Simulation summary

PET-OMAD-S (machine-learned potential) run on LaFe2Ge2 [I4/mmm] finished: volume per atom = 17 Å³ per atom
HSE run on AlIn₂ScN₄ [#65], pressurized to 1.5 GPa finished: volume per atom = 11 Å³ per atom
LDA run on Sc4Sb3Se [Pmm2] finished: volume per atom = 23 Å³ per atom
MACE-MPA-0+D3(BJ) (machine-learned potential) run on H2InI5 [P1] finished: volume per atom = 35 Å³ per atom
MS-B86bl run on K2BeGeCl6 [R3] finished: volume per atom = 37 Å³ per atom
LDA run on AgAuPtY [#119] finished: volume per atom = 18 Å³ per atom
r²SCAN run on In₃Y [#139] finished: volume per atom = 25 Å³ per atom; vs measured: In3Y (Pm-3m): volume 24.33 Å³/atom (diffraction)
GGA-PBEsol run on BiIn₄Sb₃ [#215] finished: volume per atom = 35 Å³ per atom
r²SCAN run on Ni₂GeO₄ [#227], pressurized to 4 GPa finished: volume per atom = 10 Å³ per atom
MACE-MPA-0+D3(BJ) (machine-learned potential) run on MgBa₂O₃ [#71] finished: volume per atom = 17 Å³ per atom
r²SCAN run on CaSrTe₂ [#166] finished: volume per atom = 35 Å³ per atom
r²SCAN run on ZrBaF₆ [#225] finished: volume per atom = 24 Å³ per atom; vs measured: ZrBaF6 (Cmme): volume 15.02 Å³/atom (293 K, diffraction)
HSE run on ScHfIrPd [F-43m] finished: volume per atom = 18 Å³ per atom
rVV10 run on Sb₄Te₄SeS [#10] finished: volume per atom = 32 Å³ per atom
r²SCAN+rVV10 run on hexagonal SnFe₃ finished: volume per atom = 14 Å³ per atom; vs measured: volume 13.98 Å³/atom (diffraction)
GGA-PBEsol run on In₂GaAsBi₂ [#8] finished: volume per atom = 26 Å³ per atom
optB88-vdW run on Al₂S₃ [#12] finished: volume per atom = 18 Å³ per atom
HSE run on ilmenite-type SnZnO₃ [#148], +3.6% axial strain in the [0001] direction finished: volume per atom = 12 Å³ per atom
r²SCAN run on ZnS [P63mc], -0.5% uniaxial strain along [1-100] finished: volume per atom = 20 Å³ per atom; vs measured: unstrained ZnS (16-layer polytype, P63mc): volume 19.78 Å³/atom (diffraction)
SCAN+rVV10 run on Au2Te2Se [C2/m] finished: volume per atom = 23 Å³ per atom
r²SCAN run on TaRh [P2/m] finished: volume per atom = 16 Å³ per atom
AM05+SOC run on Al₂Ru [#139], +1.5% axial strain in the [001] direction finished: volume per atom = 14 Å³ per atom
LDA run on Nb₂TaN₃ [#194] finished: volume per atom = 10 Å³ per atom
SevenNet-l3i5 (machine-learned potential) run on Pt₅Cr [#189] (remark: not the ground state) finished: volume per atom = 15 Å³ per atom